First-principles data

* PtGeSi (Imm2): LAK ΔE_f 0.19 eV per atom
* I4NaRb3 (Cmmm): PBEsol lowest ω_opt(Γ) (< 0 if imaginary) 25.28 1/cm, mean high-frequency relative permittivity 3.004, directionally averaged long-wavelength refractive index 1.733
* Cd3Se3TeZn (Cm): Stillinger-Weber (force field) atomic volume 27.8 Å³/atom
* Br6LaRbSn (P312), under biaxial strain of -1% in the (11-20) plane: r²SCAN atomic volume 41.5 Å³/atom
* AuCuIn2Te4 (I-42m): PET-OMat-S (machine-learned potential) bulk elastic modulus 42 GPa
* BrSbTe (P2_1/m): HSE06+D3(BJ) computed band gap 1.01 eV
* MgNSc2 (R-3m): HSE12s computed band gap 0.00 eV
* AgCu (P6/mmm): WC density of states N(E) averaged over approximately E_F ± 0.2 eV 0.318 states/eV per atom
* BaClSTl (R3m): LDA computed band gap 2.52 eV
* GeIrTi (P-6m2): PET-OMat-S (machine-learned potential) bulk elastic modulus 183 GPa
* S2Sc3 (R-3m), strained +2.25% in shear between [11-20] and [0001]: r2SCAN+rVV10 density of states N(E) averaged over approximately E_F ± 0.2 eV 0.849 states/eV per atom
* ZnSiN2 (I-42d): r2SCAN+D3(BJ) electron effective mass 0.33 m₀
* BGa2InPSb3 (Cm): LDA atomic volume 24.4 Å³/atom
* silver tetracyanoborate (P-43m), ε_[001] = -1%, uniaxial: HSE06+BSE ground-state direct-exciton binding energy 1.853 eV, excitation energy of the lowest-lying bright excitonic state 4.312 eV, refractive index at λ = 589 nm from the Bethe–Salpeter equation 1.680
* ClCsO3 (R3m): r²SCAN atomic volume 19.4 Å³/atom [expt.: volume = 19.67 Å³/atom (298 K, diffraction)]
* K2Na2GeO4 (C2/m): r²SCAN electron effective mass 0.37 m₀